Simulation summary

| formula | symmetry | system | functional | remark | result | experimental value |
|---|---|---|---|---|---|---|
| cubic TaC (001) surface | - | 6.7 Å film | revPBE | doubtful: it includes the strain energy of another functional's geometry | surface energy 1.5 J/m² | TaC (phase not stated): mean surface energy = 1.29 J/m² (1373 K) |
| Al1 As3 Ga2 | P6$_{3}$mc | cadmium dopant on a gallium site (Cd$_{\mathrm{Ga}}$) (site 2 of 2), 1 in 12 | r2SCAN | - | lattice constant a 4.004 Å; lattice constant c 19.91 Å; mean distance from the doped site to its 4 nearest neighbours 2.602 Å; change in volume per atom 1.049 % | - |
| CaCo2Ge2 | I4/mmm | (101) surface, 7.4 Å film | optB86b-vdW | - | work function 4.4 eV | - |
| C5 W6 | C2/m | - | PBEsol | - | lowest optical phonon at the zone centre (negative if imaginary) 101.6 cm⁻¹ | - |
| rock-salt TiN | Fm-3m | (001) surface, 8.5 Å film | PBE | - | work function 2.8 eV | TiN (Fm-3m): work function = 3.74 eV (approximate value) |
| Al1 As1 Ga5 P5 | Pm | tin dopant on a gallium site (Sn$_{\mathrm{Ga}}$) (site 1 of 5), 1 in 10 | PBE | doubtful: it includes the strain energy of another functional's geometry | substitution energy 1.6 eV | - |
| Hf1 Nb1 Se4 | P2/m | 2D slab, 1 layer | optB86b-vdW | - | work function 5.1 eV | - |
| Ti2CrSi6 | C222 | - | PET-OMat-S (machine-learned potential) | - | volume 13 Å³ per atom | - |
| Si1 Sn1 | Imm2 | - | r2SCAN | - | bulk modulus 58 GPa | - |
| Br1 Ga1 S1 | Pmmn | 2D slab, 1 layer | r2SCAN | - | electron affinity 4.9 eV | - |
| TaHf2NbSi4 | Pmmm | - | PBEsol | - | volume 16 Å³ per atom | - |
| Fe1 Ni1 | - | (001) surface slab, about 9 Å thick ({110} on the underlying cubic axes), with Ru for the outermost Fe | PBE | - | density of states within about 0.2 eV of the Fermi level 1.270 states/eV per atom; spin polarisation near the Fermi level -27.98 %; largest spin moment on one atom 2.748 μB | - |
| Cr1 S4 Ti1 | Cmmm | - | vdW-DF-C09 | - | density of states within about 0.4 eV of the Fermi level 0.462 states/eV per atom; spin polarisation near the Fermi level 55.65 %; largest spin moment on one atom 2.226 μB | - |
| PdNiAuAg | Cm | - | SevenNet-l3i5 (machine-learned potential) | - | shear modulus (Hill average) 34.80 GPa; Young's modulus (Hill average) 96.45 GPa; Poisson's ratio (Hill average) 0.386 | - |
| Nb1 P1 | I4$_{1}$md | - | PBEsol | - | lattice constant a 3.320 Å; lattice constant c 11.29 Å; density 6.610 g/cm³; mean distance to the nearest neighbour 2.519 Å; shortest distance between two atoms 2.519 Å | a = 3.334, c = 11.373 Å (single crystal, single-crystal X-ray diffraction), density = 6.5 g/cm³ (tetragonal, 298 K) |
| Cl4 Pb1 Sn1 | Pmn2$_{1}$ | - | PBEsol | - | mean electron effective mass 0.83 electron masses | - |
| Ge2 Sb1 Sc1 Se5 | P3m1 | - | rVV10 | doubtful: the cell and its end members may not have kept one structure | energy of mixing from Sc2Ge2Se5 and Sb2Ge2Se5 in the P-3m1 structure -6.765 meV/atom | - |
| Cd2MgSe3 | I-4m2 | (100) surface, 10.7 Å film | PBEsol | - | mean distance to the nearest neighbour 2.574 Å; distance between the film's outermost nuclei 8.973 Å; shortest distance between two atoms 2.509 Å | - |
| Al2 Rh1 Ru1 | P4/mmm | - | PBEsol | - | formation energy -0.9 eV per atom | - |
| YScAl2N4 | Pmmm | - | PBEsol | - | mean electron effective mass 0.22 electron masses | - |
| Hf3 S4 Se2 | - | neutral selenium vacancy (V$_{\mathrm{Se}}$) (site 2 of 2) in a sheet, 27-atom cell, from the pure elements | PET-MAD-S 1.6 (machine-learned potential) | - | formation energy 3.0 eV | - |
| 4H-Ge | P63/mmc | (0001) surface, 20.0 Å film, hydrogen-capped | r2SCAN | - | surface energy relative to the bulk and H2 molecules 0.273 J/m² | - |
| Cr1 N1 P1 W1 | P3m1 | - | WC | doubtful | density of states within about 0.4 eV of the Fermi level 0.679 states/eV per atom | - |
| Mo1 S1 Te1 | Cm | 2D slab, 1 layer | PBE+D3(BJ) | - | mean distance to the nearest neighbour 2.503 Å; height between the outermost atoms 3.831 Å; lattice constant a 3.328 Å; lattice constant b 17.13 Å | - |